DFT results

formula  space group  system  functional  calculated energy band gap [eV]  experimental value
Hf2V3Rh  R-3m, no. 166  +0.5% biaxial strain in the (0001) plane  hybrid DFT (HSE06)  0.00  -
Sn4Ge4SeSTe6  P-1, no. 2  +2.4% biaxial strain in the (001) plane  PBE0  0.97  -
Ga2Al3N5  Imm2  -  DD-RSH-CAM  5.16  Ga2Al3N5 (alloy, P63mc): band gap 5.0 eV (film, 10 K, band-edge photoluminescence peak)
beta-acetonitrile (C2H3N)  -  +4.5% uniaxial strain along [010], other dimensions held  HSE06+D3  8.22  -